Calculations on V2Mo2O11 in R-3m with r2SCAN+D3(BJ)-ATM (remark: doubtful: it includes the strain energy of another functional's geometry) yield a heat of formation of -2.16 eV/atom. Calculations on Ag9InGaBi in P3m1 with PBE yield a heat of formation of 0.02 eV/atom. Calculations on trigonal F1 P1 Ta1 in P3m1 with SevenNet-0 (machine-learned potential) (remark: doubtful: it includes the strain energy of another functional's geometry) yield a heat of formation of -1.17 eV/atom. Measurements on TaC (Fm-3m) find a formation enthalpy of -144.1 kJ/mol (298 K). Calculations on B1 TaC with SCAN (remark: doubtful: it includes the strain energy of another functional's geometry) yield a heat of formation of -0.64 eV/atom. Calculations on CuIn2Te4 in I-4 with MACE-MPA-0 (machine-learned potential) yield a heat of formation of -0.28 eV/atom. Calculations on rhombohedral C1 Mo1 N1 Ti1 in R3m with AM05 yield a heat of formation of -0.80 eV/atom. With LDA, we obtain for tetragonal Ba1 Ca1 O6 Zr2 in P4/mmm a heat of formation of -3.71 eV/atom. With PBE+U, we obtain for Ba5Fe2SbO10 in I4/mmm a heat of formation of -2.43 eV/atom. As measured, Si3N4 (P63/m) has a formation enthalpy of -828 kJ/mol (powder, 298.15 K, fluorine combustion calorimetry). Calculations on β-Si3N4 in P6_3/m (initial structure: P63) with PBE yield a heat of formation of -1.17 eV/atom. With PBE, we obtain for cubic K2 Nb1 O6 Ta1 in Fm-3m a heat of formation of -2.62 eV/atom. Calculations on NaBiTi2O6 in P4mm with r²SCAN yield a heat of formation of -2.68 eV/atom. Calculations on trigonal Al2 In1 N6 Sc3 in P31m with PBEsol yield a heat of formation of -1.36 eV/atom. Calculations on tetragonal F4 In1 K1 in I-4m2 with PET-MAD-S 1.6 (machine-learned potential) yield a heat of formation of -2.78 eV/atom. Calculations on La3YSc4O12 in Im-3m with PBEsol yield a heat of formation of -3.37 eV/atom. Calculations on tetragonal Ge2 Ni2 Sr1 in I4/mmm with LDA yield a heat of formation of -0.55 eV/atom. With PBE+U, we obtain for VCrO2F2 in C2/c a heat of formation of -2.62 eV/atom. With PET-MAD-S 1.6+D3(BJ) (machine-learned potential), we obtain for rhombohedral Ga1 Li1 S1 Te1 in R3m a heat of formation of -0.97 eV/atom. Calculations on tetragonal Cu1 F2 Li1 in P4/mmm with PBE yield a heat of formation of -1.78 eV/atom. Experiment gives O3 Y2 (Ia-3) a formation enthalpy of -1905.3 kJ/mol (298 K). Calculations on tetragonal O3 Y2 in P-42_1c with MACE-MPA-0 (machine-learned potential) yield a heat of formation of -3.50 eV/atom. Calculations on hexagonal Cr1 S4 Ti1 in P-6m2 with optB86b-vdW (remark: doubtful: it includes the strain energy of another functional's geometry) yield a heat of formation of -1.03 eV/atom. In experiments on AlP (F-43m), the formation enthalpy is -0.8628 eV/atom (single crystal, 298 K). With PBEsol, we obtain for wurtzite AlP in P6_3mc a heat of formation of -0.57 eV/atom. With PBE, we obtain for orthorhombic Cd4 Se7 Zn3 in Imm2 a heat of formation of -0.64 eV/atom. With PBE+D3(BJ), we obtain for NbBiCl in P3m1 a heat of formation of -0.49 eV/atom. Calculations on hexagonal Br2 Cl1 In3 in P-6m2 with LDA yield a heat of formation of -0.84 eV/atom. Calculations on trigonal Sb2 V1 W1 in P-3m1 with PET-OMat-S (machine-learned potential) yield a heat of formation of 0.37 eV/atom. With PBEsol, we obtain for trigonal Al3 As1 Ga3 P5 in P3m1 a heat of formation of -0.46 eV/atom. Calculations on cubic Hf1 Mg4 N4 in P-43m with PBEsol (remark: doubtful: it includes the strain energy of another functional's geometry) yield a heat of formation of -0.83 eV/atom. With PBEsol, we obtain for rhombohedral Ag1 Li3 Se2 in R-3m a heat of formation of -0.72 eV/atom. Calculations on monoclinic Cd3 Ni4 Si3 in Pm with SevenNet-0 (machine-learned potential) (remark: doubtful: it relaxed to a cell whose proportions differ from the given one's by over 8%) yield a heat of formation of -0.27 eV/atom. With LDA, we obtain for antiperovskite Y3TlC in Pm-3m a heat of formation of -0.59 eV/atom. Calculations on MnCo3 in P-6m2 with WC (remark: doubtful: it includes the strain energy of another functional's geometry) yield a heat of formation of 0.05 eV/atom. With revPBE, we obtain for trigonal Au2 Cu1 Pt3 Sn6 in P-3m1 a heat of formation of -0.26 eV/atom.